| compound | space group | system | method | remark | result | measured |
|---|---|---|---|---|---|---|
| hafnium tungstate (HfW₂O₈) | No. 164 | - | LDA+SOC | - | calculated minimum vertical band gap 3.498 eV | - |
| NbMnFeSn | No. 216 | - | optPBE-vdW | doubtful: the gap is so narrow that the bands may be crossed or inverted | calculated minimum vertical band gap 0.256 eV | - |
| LiNCO | No. 63 | - | hybrid DFT (HSE06) | - | calculated minimum vertical band gap 6.356 eV | - |
| BiSb₃Nb₄O₁₆ | No. 1 | - | hybrid DFT (HSE06) | doubtful: the cell isn't fully relaxed | calculated minimum vertical band gap 3.595 eV | - |
| MgRuGe₂O₆ | No. 12 | - | HSE03 | doubtful | calculated minimum vertical band gap 1.525 eV | - |
| GeSb2Se4 | R-3m | - | rev-vdW-DF2 | - | calculated minimum vertical band gap 0.147 eV | - |
| zinc indium selenide (ZnIn₂Se₄) | No. 160 | on the lattice of ZnIn2S4 | HSE06+D3(BJ) | - | calculated minimum vertical band gap 1.291 eV | unstrained ZnIn2Se4 (alloy, I-42m): smallest direct gap = 1.82 eV |
| scheelite-type BaWO4 | I41/a | -3% biaxial strain in the (001) plane | LMBJ | - | calculated minimum vertical band gap 5.966 eV | - |
| barium fluosilicate (BaSiF₆) | No. 225 | +4.5% biaxial strain in the (001) plane, other dimensions held | DFT-PBEsol | - | calculated minimum vertical band gap 6.644 eV | - |
| LaYMo2N6 | Amm2 | -1.5% biaxial strain in the (010) plane | DFT (LDA) | - | calculated minimum vertical band gap 0.910 eV | - |
| LaAuO₂ | No. 166 | +1.5% biaxial strain in the (0001) plane, other dimensions held | N12 | - | calculated minimum vertical band gap 2.847 eV | - |
| GeSi₃C₃Sn | No. 8 | +0.5% biaxial strain in the (010) plane | HSE12s | - | calculated minimum vertical band gap 0.692 eV | - |
| Ge3SeTe2 | P3m1 | +2.4% biaxial strain in the (0001) plane | hybrid DFT (HSE06) | - | calculated minimum vertical band gap 0.949 eV; strain energy per atom 8.761 meV per atom; mean in-plane stress σ∥ (positive = tensile) 2.213 GPa | - |
| YMoN₃ | No. 40 | - | DFT-PBEsol | - | calculated minimum vertical band gap 1.250 eV | - |
| ordered Sn₀.₂Ge₀.₈S₀.₂Se₀.₈ | No. 160 | -2% uniaxial strain along [0001] | hybrid DFT (HSE06) | - | calculated minimum vertical band gap 0.606 eV; strain energy per atom 0.708 meV per atom; uniaxial stress σ (positive in tension) -0.497 GPa | - |
| ordered Ge₀.₅Si₂Sn₀.₅C₂ | No. 82 | +0.75% uniaxial strain along [001] | hybrid DFT (HSE06) | - | calculated minimum vertical band gap 1.829 eV | - |
| wurtzite-derived beryllium silicon nitride | - | -1.6% biaxial strain in the (001) plane | DFT (r2SCAN) | - | calculated minimum vertical band gap 5.836 eV | - |
| distrontium silicate (Sr₂SiO₄) | No. 70 | - | hybrid DFT (HSE06) | - | calculated minimum vertical band gap 5.929 eV | - |
| CaTiO3 | Imma | - | GW (G0W0 from r2SCAN) | - | calculated minimum vertical band gap 3.960 eV | CaTiO3 (orthorhombic perovskite, Pnma): smallest direct gap = 3.5 eV (Gamma-Gamma, approximate) |
| AlBN₂ | No. 160 | -0.8% uniaxial strain along [0001] | rMGGAC | - | calculated minimum vertical band gap 4.902 eV | - |
| monoclinic barium carbonate | - | at 8 GPa | DFT (r2SCAN) | - | calculated minimum vertical band gap 5.495 eV | - |
| chalcostibite copper antimony disulphide | - | - | HISS | - | calculated minimum vertical band gap 1.942 eV | smallest direct gap = 1.41 eV (orthorhombic chalcostibite, powder, UV-VIS-NIR diffuse reflectance) |
| Sr₂Sc₂O₅ | No. 12 | - | hybrid DFT (HSE06) | - | calculated minimum vertical band gap 5.296 eV | - |
| tetradymite-type Bi₂Se₂Te | - | - | DFT (LDA) | - | calculated minimum vertical band gap 0.597 eV | Bi2Se2Te (alloy, R-3m): band gap = 0.25 eV (ARPES at 10-80 K) |